CdPtO2(OH)2 [P21/c] was studied in HSE06, where its calculated band gap Eg equals 2.71 eV. Within HSE06, CaFr₂At₄ [#139] is found to have a calculated band gap Eg of 3.67 eV. In experiments on Sb2O3 (Pccn), the band gap is 3.32 eV (powder, UV-Vis diffuse reflectance). valentinite (diantimony trioxide) (start: r²SCAN) was studied in GW (G0W0@r2SCAN), where its calculated band gap Eg equals 3.83 eV. PdHf₂N [#129] was studied in r²SCAN, where its calculated band gap Eg equals 0.00 eV.